rhombohedral NaGdSe2 (R-3m, #166), -1.6% biaxial strain parallel to (0001) / PBEsol0 / lowest optical phonon at the zone centre (negative if imaginary): 113.5 cm⁻¹
monoclinic BiSBr (P2_1/m, #11), under biaxial strain of +1.6% in the (100) plane, other dimensions fixed / MACE-MPA-0+D3(BJ) (machine-learned potential) / lowest optical phonon at the zone centre (negative if imaginary): 39.81 cm⁻¹
orthorhombic RbHg2InSe4 (I222, #23), lattice fixed to that of CsHg2InSe4 / DFT-PBEsol / lowest optical phonon at the zone centre (negative if imaginary): 25.79 cm⁻¹ / mean electronic relative permittivity: 6.081 / long-wavelength refractive index (mean over directions): 2.466
hexagonal KSrSb (P6_3/mmc, #194) / DFT (r2SCAN) / lowest optical phonon at the zone centre (negative if imaginary): 71.62 cm⁻¹ / mean lattice thermal conductivity at 300 K: 1.589 W/(m K) / lattice thermal conductivity across the c axis at 300 K: 1.594 W/(m K) / lattice thermal conductivity along the c axis at 300 K: 1.577 W/(m K) / mean lattice thermal conductivity at 300 K with a single isotope of each element: 1.596 W/(m K)
tetragonal Al2SiTe (I-42d, #122), sheared by +0.75% between the [001] and [100] axes / hybrid DFT (HSE06) / lowest optical phonon at the zone centre (negative if imaginary): 80.11 cm⁻¹
GeSi2 (P-3m1), at 1 GPa / DFT-PBEsol / lowest optical phonon at the zone centre (negative if imaginary): 72.80 cm⁻¹ / mean lattice thermal conductivity at 300 K: 66.69 W/(m K) / lattice thermal conductivity across the c axis at 300 K: 72.30 W/(m K) / lattice thermal conductivity along the c axis at 300 K: 55.46 W/(m K) / mean lattice thermal conductivity at 300 K with a single isotope of each element: 76.04 W/(m K)
orthorhombic LaBiAl2O6 (Imm2, #44) / DFT (r2SCAN) / lowest optical phonon at the zone centre (negative if imaginary): 48.56 cm⁻¹
Hg2Ge2Sb3As (C2) / DFT-PBEsol / lowest optical phonon at the zone centre (negative if imaginary): 18.28 cm⁻¹
rhombohedral MgBeZn2Te4 (R3m, #160) / hybrid DFT (HSE06) / lowest optical phonon at the zone centre (negative if imaginary): 34.29 cm⁻¹
tetragonal Zn4SSe3 (I-42m, #121) / DFT (r2SCAN) / lowest optical phonon at the zone centre (negative if imaginary): 75.71 cm⁻¹ / mean electronic relative permittivity: 6.158 / long-wavelength refractive index (mean over directions): 2.482 / birefringence (extraordinary less ordinary index): 0.001
2H-InAs, -3% biaxial strain parallel to (0001) / DFT (r2SCAN) / lowest optical phonon at the zone centre (negative if imaginary): 39.91 cm⁻¹ / mean lattice thermal conductivity at 300 K: 25.66 W/(m K) / lattice thermal conductivity across the c axis at 300 K: 24.38 W/(m K) / lattice thermal conductivity along the c axis at 300 K: 28.22 W/(m K) / mean lattice thermal conductivity at 300 K with a single isotope of each element: 25.71 W/(m K) [measured: InAs (P63mc): thermal conductivity 14 W/(m K) (nanostructure, 70 nm, along c, 295 K, 3-omega on suspended single nanowires)]
hexagonal BaCaSe2 (P6_3/mmc, #194) / DFT-PBEsol / lowest optical phonon at the zone centre (negative if imaginary): 53.58 cm⁻¹ / mean lattice thermal conductivity at 300 K: 3.809 W/(m K) / lattice thermal conductivity across the c axis at 300 K: 3.713 W/(m K) / lattice thermal conductivity along the c axis at 300 K: 4.002 W/(m K) / mean lattice thermal conductivity at 300 K with a single isotope of each element: 3.909 W/(m K)
orthorhombic Y2Au2Zn (Cmmm, #65) / DFT-PBEsol / lowest optical phonon at the zone centre (negative if imaginary): 58.28 cm⁻¹
tetragonal Ta2Mn (I4/mmm, #139) / AM05 / lowest optical phonon at the zone centre (negative if imaginary): 153.0 cm⁻¹
orthorhombic LaIBr2 (Cmc2_1, #36), +2% strain along [100], no Poisson relaxation / r²SCAN+D3(BJ) / lowest optical phonon at the zone centre (negative if imaginary): 47.47 cm⁻¹
Cd2OS (Cm) / SevenNet-l3i5 (machine-learned potential) / lowest optical phonon at the zone centre (negative if imaginary): 42.32 cm⁻¹
Ga2Al3P2Sb3 (R3m), at 6 GPa / DFT-PBEsol / lowest optical phonon at the zone centre (negative if imaginary): 29.82 cm⁻¹
Sc2InBN4 (Pm) / DFT-PBEsol / lowest optical phonon at the zone centre (negative if imaginary): -527.9 cm⁻¹
tetragonal BaAu2GaGe (I-4m2, #119), -0.75% biaxial strain parallel to (110) / hybrid DFT (HSE06) / lowest optical phonon at the zone centre (negative if imaginary): 54.76 cm⁻¹
tetragonal MgAl2Te4 (P4/nbm, #125) / MACE-MPA-0 (machine-learned potential) / lowest optical phonon at the zone centre (negative if imaginary): -115.2 cm⁻¹
Ca2Au3Si (R-3m) / DFT (r2SCAN) / lowest optical phonon at the zone centre (negative if imaginary): 39.94 cm⁻¹
rhombohedral NaBiTe2 (R3m, #160) / PET-MAD-S 1.6 (machine-learned potential) / lowest optical phonon at the zone centre (negative if imaginary): 60.98 cm⁻¹
Na3AuO (Pm-3m) / BEEF-vdW / lowest optical phonon at the zone centre (negative if imaginary): -50.43 cm⁻¹
Ga2SeS (R3m), +1% uniaxial strain along [1-100] / rVV10 / lowest optical phonon at the zone centre (negative if imaginary): 20.75 cm⁻¹